Task: estimate the DFT-r2SCAN result for AlSeI (Pmn2₁).
Answer: magnetization M 0.00 μB per atom

Experiment gives ZrSiO4 (I41/amd) a volume of 10.90 Å³/atom (diffraction).
Task: estimate the r2SCAN+rVV10 result for ZrSiO₄ (I4₁/amd).
Answer: cell volume per atom 10.9 Å3/atom

Task: estimate the r2SCAN+U result for Fe3O5 (P-1).
Answer: ρ 4.99 g/cm3 and electronic DOS g(EF) 0.012 per eV per atom

Task: estimate the r2SCAN+rVV10 result for the lithium thallium mercury selenide LiTlHgSe₂ (P4₂/mmc).
Answer: ΔEf -0.64 eV per atom

Q: What does DFT-r2SCAN give for the yttrium platinum antimonide YPt₅Sb (R3̄m)?
A: The ΔEf is -0.70 eV per atom.

Measurements on InTe2O5F (C2221) find a volume of 14.30 Å³/atom (293 K, diffraction).
Task: estimate the DFT-r2SCAN result for InTe₂O₅F (C222₁).
Answer: cell volume per atom 14.8 Å3/atom

Task: estimate the DFT-r2SCAN result for YAcPdSe₂S (Cmcm).
Answer: cell volume per atom 23.7 Å3/atom

Task: estimate the DFT-PBE result for anosovite-type Ta₃N₅.
Answer: calculated minimum direct band gap 1.49 eV

Task: estimate the DFT-r2SCAN result for the samarium platinum hydride SmPtH₅ (Pmc2₁).
Answer: ρ 8.70 g/cm3

Q: What does G0W0 with the Bethe-Salpeter equation (from r2SCAN) give for the potassium lithium beryllium fluoride KLiBeF₄ (P6₃)?
A: The calculated Eg^opt (G0W0+BSE) is 10.17 eV, the lowest zero-momentum exciton energy EX (G0W0/BSE) is 10.25 eV and the calculated Eb of the optical-gap exciton is 2.00 eV.

Q: What does DFT-r2SCAN give for Li3NbSiN4 (I-4)?
A: The magnetization M is 0.00 μB per atom.

Task: estimate the r2SCAN+U result for the tantalum molybdenum oxide TaMoO₄ (I4₁md).
Answer: max. atomic moment 1.69 Bohr magnetons, magnetization 0.00 T and energy by which FM order is favored over the best competing order -9 meV per magnetic atom

Task: estimate the DFT-r2SCAN result for RbTlGeTe₄ (I4̄).
Answer: ρ 5.06 g/cm3, energy relative to competing phases 67 meV per atom and cohesive energy (E_coh) 2.65 eV per atom

Q: What does r2SCAN+U give for the iron vanadium molybdenum oxide FeVMoO₇ (R3̄)?
A: The magnetization M is 0.00 μB per atom.

Task: estimate the DD-r2SCANH with spin-orbit coupling result for the magnesium niobium nitride Mg₂NbN₃ (Cmc2₁).
Answer: minimum direct energy gap less the fundamental gap with the dielectric-dependent hybrid DD-r²SCANH 0.16 eV

Task: estimate the r2SCAN with spin-orbit coupling result for Zn₂AsI (I4̄2d).
Answer: ΔSO (r2SCAN+SOC) 0.515 eV, r2SCAN spin splitting at the valence band maximum 0.000 meV, Rashba parameter at the VBM (r2SCAN) 0.02 eV Å, spin splitting at the bottom of the conduction band with the r2SCAN meta-GGA 0.000 meV and r²SCAN conduction-band-edge Rashba constant 0.01 eV Å